Simulation summary

L12 Ni₃Pt (space group Pm3̄m) | GGA-PBEsol | electronic DOS in a window of about ±0.2 eV centered on the Fermi energy 1.580 states/eV per atom | spin polarization ratio near the Fermi energy -67.75 % | highest spin moment of any atom 0.752 μ_B
Bi₅Sb₃ (space group R3m) | PW91 | isotropic shear modulus μ (Hill approximation) 16.51 GPa | Hill-averaged Young's modulus 42.40 GPa | C11 74.76 GPa | C12 25.71 GPa | C13 20.63 GPa | C33 34.44 GPa
Li2ClI (space group Amm2) | rev-vdW-DF2 | ΔEf -1.63 eV per atom
Pd₂Co₅Ni (space group P3m1) | LDA | ΔEf 0.08 eV per atom
KBa2Ta3O9 (space group P-3m1) | WC | electronic DOS in a window of about ±0.4 eV centered on the Fermi energy 0.187 states/eV per atom
ZnCd₄MgTe₆ (space group Cm) | PET-MAD-S 1.6+D3(BJ) (machine-learned potential) | B0 41 GPa
SiSn (space group P6̄m2) | RPBE | calculated band gap 0.00 eV
ZnCdSSe (space group P3m1), +1.5% biaxial strain in the (0001) plane | PBEsol+D3 | direction-averaged hole mass mh (harmonic mean) 0.287 m0
MgCsBr₃ (space group P6₃/mmc) | PET-OMat-S (machine-learned potential) | ΔEf -1.80 eV per atom
Sr2HfTiO6 (space group P4/mmm), at 3 GPa | GGA-PBEsol | length of lattice vector a 5.613 angstrom | unit cell dimension c 4.001 angstrom | density 6.553 g/cm^3 | average distance from each atom to its closest neighbor 2.125 angstrom | shortest O nearest-neighbour distance 1.928 angstrom | longest O bond length in the first coordination shell 2.041 angstrom
GaInN₂ (space group P3m1) | HSE06@PBE | calculated lowest direct band-gap energy E_dir 1.360 eV [expt.: In0.5Ga0.5N (alloy, wurtzite, P63mc): band gap = 1.75 eV (film, 295 K, optical absorption)]
Nb₂TaN₃ (space group P3̄m1) | MACE-MPA-0 (machine-learned potential) | cell volume per atom 11.1 Å^3/atom